Computed values

According to r2SCAN, CdP2 (space group Pna21) (remark: doubtful: two programs disagree under PBEsol) has an average volume per atom of 23.4 Å³ per atom. As measured, it has a volume of 23.07 Å³/atom (diffraction). At the HSE06 level, rhombohedral YZrCo3Al (space group R3m) shows an average volume per atom of 15.0 Å³ per atom. At the r2SCAN level, tetragonal BaNbNO2 (space group P4mm) shows an average volume per atom of 14.6 Å³ per atom. At the vdW-DF-cx level, ReRh2 (space group Cmcm) (at 7.5 GPa) shows an average volume per atom of 13.5 Å³ per atom.